When LaBiO2Cl2 [P4/nmm] is calculated with HSE06 hybrid DFT, the theoretical least direct gap is 3.37 eV. We ran HSE06+D3 on GaTeCl [#156] and found that its volume is 29.9 Å³ per atom. Experiment gives GaTeCl (Pnnm) a volume of 28.80 Å³/atom (diffraction). We ran the Bethe-Salpeter equation (on r²SCAN's bands) on Cs2HgO2 [#139] and found that its binding energy of the lowest singlet exciton by the Bethe-Salpeter equation is 1.333 eV and its height of the lowest singlet exciton above the lowest triplet is 408.0 meV. When Rb2AuCl [P4/mmm] is calculated with r2SCAN meta-GGA, the volume is 32.8 Å³ per atom.